Simulation summary

When a (100) film of NaHS (about 11 Å thick (on the ordered crystal's own axes), with Li for the outermost Na) is calculated with HSE06@PBE, the ionisation energy is 6.50 eV. When a sheet of trigonal ZrSSe (No. 156) (1 layer) is calculated with LDA (remark: doubtful), the ionisation energy is 6.01 eV. We ran PBE+D3(BJ) on the (0001) surface of beta-germanium nitride (4.6 Å film) and found that its ionisation energy is 6.06 eV. We ran PBE on the (100) surface of Si3C2Ge (Imm2) (6.4 Å film) and found that its ionisation energy is 5.04 eV. We ran PBE on the (11-20) surface of rhombohedral lanthanum aluminate (No. 167) (10.8 Å film) and found that its ionisation energy is 6.15 eV. We ran PBEsol on the (10-10) surface of trigonal ScAl<sub>3</sub>O<sub>6</sub> (No. 164) (5.4 Å film) and found that its ionisation energy is 6.55 eV. When a sheet of W2S3Te (Pmn21) (2 layers) is calculated with HSE06@PBE (remark: doubtful), the ionisation energy is 4.14 eV. We ran r²SCAN on the (001) surface of OII-hafnium oxide (9.8 Å film) and found that its ionisation energy is 7.89 eV. We ran r²SCAN on a sheet of orthorhombic germanium monosulfide (No. 62) (2 layers) and found that its ionisation energy is 5.13 eV. Measurements on GeS (orthorhombic layered, Pnma) find an ionisation energy of 5.74 eV (XPS). We ran PBEsol on the (010) surface of GeSiO4 (Pc) (21.2 Å film) and found that its ionisation energy is 7.89 eV. When the (11-20) surface of rhombohedral LaAlH<sub>6</sub> (No. 166) (16.1 Å film) is calculated with r²SCAN, the ionisation energy is 5.65 eV. We ran r²SCAN+rVV10 on the (0001) surface of geikielite (magnesium titanate) (No. 148) (9.2 Å film) and found that its ionisation energy is 6.04 eV. We ran PBEsol on a sheet of SnGeH and found that its ionisation energy is 4.63 eV. We ran rVV10 on a sheet of monoclinic Hf<sub>3</sub>S<sub>5</sub>Se (No. 8) (1 layer) and found that its ionisation energy is 6.14 eV. We ran optB88-vdW on a sheet of 1T-platinum diselenide (2 layers) and found that its ionisation energy is 5.07 eV. When a (110) film of MgZnO<sub>2</sub> (about 8 Å thick ({100} on the underlying cubic axes), with Sn for the outermost Zn) is calculated with HSE06@PBE, the ionisation energy is 5.67 eV.